DFT results

Ca2ZnWN4 (Pmn21) by DFT (r2SCAN) -> electronic dielectric constant 5.24, ionic contribution to the dielectric constant 6.52, n 2.29, optical birefringence 0.188, normal-incidence reflectance below the band gap 0.153, optical polarizability 16.9 Å³ per formula unit
X1-yttrium orthosilicate by DFT (r2SCAN) -> static dielectric constant 13.1; vs experiment: Y2SiO5 (C2/c): static permittivity = 9.8 (least principal value, infrared generalized ellipsometry)